Calculated properties

At the GGA-PBEsol level, L21 InNi$_{2}$Ti shows a V/N of 13.7 Å³ per atom.
As measured, CrB2 (P6/mmm) has a volume of 7.82 Å³/atom (diffraction). According to r2SCAN+rVV10, AlB2-type chromium diboride has a V/N of 7.8 Å³ per atom.
According to r²SCAN, Zn$_{2}$Hg$_{2}$MgSe$_{5}$ (I-4m2) has a V/N of 26.0 Å³ per atom.
Measurements on unstrained BeO (P42/mnm) find a volume of 6.97 Å³/atom (diffraction). According to MS0, beryllium oxide (P4$_{2}$/mnm) (-1% uniaxial deformation along [110]) has a V/N of 7.0 Å³ per atom.
According to GGA-PBEsol, AlIn$_{3}$Sb$_{2}$As$_{2}$ (C2) (1 GPa) has a V/N of 29.2 Å³ per atom.
At the GGA-PBEsol level, TiNi2Al3 (P4/mmm) shows a V/N of 13.1 Å³ per atom.
At the PET-MAD-S 1.6+D3(BJ) (machine-learned potential) level, GaK$_{2}$H$_{5}$ (P4/mmm) shows a V/N of 15.1 Å³ per atom.
When unstrained Cu3N (Pm-3m) is measured, the volume is 13.87 Å³/atom (diffraction). According to HISS, Cu3N (Pm-3m) (+1.5% biaxial strain in the (001) plane) has a V/N of 14.1 Å³ per atom.
At the r²SCAN level, LaAgTe$_{2}$ (R-3m) shows a V/N of 31.7 Å³ per atom.
According to HISS, SnPb$_{2}$Se$_{2}$Te (P-3m1) (+3% (10-10) biaxial strain) has a V/N of 31.1 Å³ per atom.
According to GGA-PBEsol, In$_{2}$CuCo (Imm2) has a V/N of 16.6 Å³ per atom.
According to r²SCAN, Zn2Sn2SeTe3 (R3m) has a V/N of 26.3 Å³ per atom.